Calculated properties

tetragonal MgCu<sub>4</sub>As<sub>2</sub> [P4<sub>2</sub>/mnm] by GGA-PBEsol => calculated band gap 0.00 eV
FeOF [P-6m2], temperature: 300, grain: 50 by r2SCAN+U => four-phonon scattering fraction for heat-carrying modes at 300 K from the Boltzmann transport equation with r2SCAN+U 12.4 %, mean free path at which the normalized cumulative κ<sub>ph</sub> reaches 0.5 at 300 K in r²SCAN+U BTE calculations 19.2 nm, normalised phonon thermal conductivity κ<sub>ph</sub>/κ<sub>ph</sub>,bulk at grain size d = 50 nm and T = 300 K (r2SCAN+U) 61 %
rhombohedral HfSnS<sub>3</sub> [R-3] by r2SCAN meta-GGA => B<sub>0</sub> 24 GPa
hexagonal Cu<sub>3</sub>Mg<sub>2</sub>TaO<sub>6</sub> [P6<sub>3</sub>/mcm] by r2SCAN+U => E<sub>f</sub> -2.19 eV atom⁻¹
orthorhombic Sr<sub>2</sub>Fe<sub>2</sub>O<sub>5</sub>(110) slab [Pbam] by r2SCAN meta-GGA => VBM depth below vacuum 4.36 eV
alpha-ZnP<sub>2</sub>O<sub>6</sub> [C2/c] by HSE06 hybrid DFT => E<sub>f</sub> -2.15 eV atom⁻¹; vs experimental value: ZnP2O6 (phase not stated): formation enthalpy -497.9 kcal/mol (single crystal, 298.15 K)
monoclinic Cu<sub>2</sub>FeO<sub>2</sub>(BO<sub>3</sub>) [P2<sub>1</sub>/c] by r2SCAN+U => max. atomic moment 4.01 μ_B, J<sub>s</sub> 0.00 T
monoclinic Te<sub>7</sub>S<sub>2</sub> [C2], temperature: 300 by r2SCAN+rVV10 => c-axis phonon thermal conductivity κ<sub>ph</sub> at T = 300 K (Boltzmann transport equation, r²SCAN meta-GGA) 0.65 W m-1 K-1
tetragonal BC<sub>2</sub>P [I-42d] by r2SCAN meta-GGA => G 297 GPa, modulus of elasticity in tension 660 GPa
orthorhombic Ga<sub>2</sub>SbAs [Pmn2<sub>1</sub>], start: r²SCAN, carriers: holes by G₀W₀@r2SCAN, with spin-orbit coupling where it matters, averaged at 300 K, over all directions => average hole effective mass (G0W0) 0.18 m_0
Hf2Te [Pnma] by r2SCAN meta-GGA => G 54 GPa, modulus of elasticity in tension 141 GPa
orthorhombic Ga<sub>2</sub>GeTe(010) slab [Pmc2<sub>1</sub>] by r2SCAN+rVV10 => surface energy γ 0.38 J m⁻²
rhombohedral GeS [R-3m] by HSE06 hybrid DFT => calculated E<sub>g</sub>^dir 0.82 eV; vs experimental value: GeS (Pnma): smallest direct gap 1.6 eV (single crystal, room-temperature absorption)
Al2WCN2 [R3m] by r2SCAN meta-GGA => magnetization M 0.00 Bohr magnetons per atom
monoclinic Ba<sub>2</sub>NiTeO<sub>6</sub>(31-1) slab [C2/m] by r2SCAN+U => surface energy γ 0.95 J m⁻²
hexagonal CaAs<sub>2</sub>O<sub>6</sub> [P6<sub>3</sub>/mcm], temperature: 300 by Boltzmann equation in PET-MAD, on a structure that the potential relaxed and DFT didn't => relative weight of the Wigner coherence term in κ<sub>lat</sub> at 300 K (BTE with an ML interatomic potential) 2.03 %, MLIP-BTE ratio of four-phonon to total scattering for heat-conducting modes at T = 300 K 2.9 %, Λ<sub>50</sub> at 300 K (phonon BTE, MLIP) 52.0 nm, aa component of the lattice thermal conductivity tensor at 300 K (phonon Boltzmann equation, ML interatomic potential) 24.36 W m-1 K-1, κ<sub>lat</sub> along the b axis at 300 K from the phonon Boltzmann equation with a machine-learned potential 24.36 W m-1 K-1, κ<sub>L</sub>,c(300 K) from MLIP + phonon BTE 8.95 W m-1 K-1
In2Se3 [R3m], temperature: 600, bands: hse06, carriers: holes, doping: 19 by AMSET without the carriers' screening of phonons (r2SCAN's bands fitted to HSE06's, with spin-orbit coupling) => AMSET-calculated hole mobility μ<sub>h</sub> at 600 K 5 cm2/V·s, hole mobility μ<sub>h</sub> at 600 K along the second-highest-mobility axis (AMSET) 7 cm2/V·s, ratio of POP to total scattering rate for holes in the pristine crystal at T = 600 K 81 %, hole POP scattering rate at 600 K (undoped crystal) 253.6 per ps, hole mobility at p = 10¹⁹ cm⁻³ and 600 K (AMSET) 4 cm2/V·s, electrical conductivity σ computed with AMSET for 10¹⁹ cm⁻³ hole doping at 600 K 7 S/cm
rhombohedral Sb<sub>2</sub>TeS<sub>2</sub>(0001) slab [R-3m] by r2SCAN+rVV10 => VBM depth below vacuum 6.04 eV
monoclinic TiV<sub>2</sub>O<sub>7</sub> [C2] by r2SCAN+U (remark: without LO-TO splitting) => highest Γ-point phonon frequency 1073 cm⁻¹
monoclinic CaCuO<sub>2</sub> [C2/m] by r2SCAN+U => G 60 GPa, modulus of elasticity in tension 154 GPa
rhombohedral Ca<sub>3</sub>Ta<sub>4</sub>N<sub>8</sub> [R-3m] by r2SCAN meta-GGA => B<sub>0</sub> 191 GPa
orthorhombic Ba<sub>2</sub>Zn<sub>5</sub>O<sub>7</sub> [Pmn2<sub>1</sub>] by r2SCAN, for one domain at 0 K => abs(d<sub>33</sub>) 79.2 pC/N
tetragonal Al<sub>4</sub>SiTe<sub>4</sub> [I-4] by HSEsol => mean atomic volume 28.6 A^3/atom
hexagonal Sc<sub>2</sub>AsTe [P6<sub>3</sub>/mmc], spin-orbit: if heavy by the Boltzmann equation for a metal (on r2SCAN's electron-phonon coupling, with PBEsol's spin-orbit correction) => phonon contribution to the electrical resistivity at 300 K at the r2SCAN level, with any spin-orbit coupling (SOC) correction included 26.21 μΩ cm, ρ<sub>ph</sub>(300 K) along the most conductive axis 18.41 μΩ cm, ρ<sub>max</sub>/ρ<sub>min</sub> over crystal directions 9.39, electron mean free path λ at 300 K (r2SCAN, with any SOC correction) 7.6 nm, τ<sub>Drude</sub> (300 K, r2SCAN, SOC-corrected where applicable) 17.4 fs, ρ(300 K) for 8 nm × 8 nm wire (r2SCAN, SOC-corrected where applicable) 29.7 μΩ cm